* SnZnCaSe4 in Aem2: PET-MAD-S 1.6 (machine-learned potential) bulk modulus K 28 GPa
* AuCu3Sn4 in Cmce: GGA-PBEsol bulk modulus K 90 GPa
* CaMgSi2O6 in R-3: MACE-MPA-0 (machine-learned potential) bulk modulus K 126 GPa; vs measured: CaMgSi2O6 (clinopyroxene, C2/c): bulk modulus = 113 GPa (elasticity measurement)
* GaInS3 in R3c: GGA-PBE bulk modulus K 75 GPa
* Zn2MgCd3Te6 in P31m: DFT-LDA bulk modulus K 46 GPa
* CaHgAs in P-62m: PET-OMAD-S (machine-learned potential) bulk modulus K 52 GPa
* cubic BaSnO3 in Pm-3m: PW91 bulk modulus K 138 GPa; vs measured: bulk modulus = 178 GPa (cubic perovskite, powder, high-pressure x-ray diffraction)
* GaIn2Sb3 in Imm2: GGA-PBE bulk modulus K 39 GPa
* InAlB4N6 in Cm: PET-MAD-S 1.6 (machine-learned potential) bulk modulus K 148 GPa
* SnPtS2Se2 in Pm: PBE+D3(BJ) bulk modulus K 46 GPa
* Ca3SiN in Pm-3m: r²SCAN bulk modulus K 62 GPa
* AlGa3SbAs3 in R3m: r²SCAN bulk modulus K 67 GPa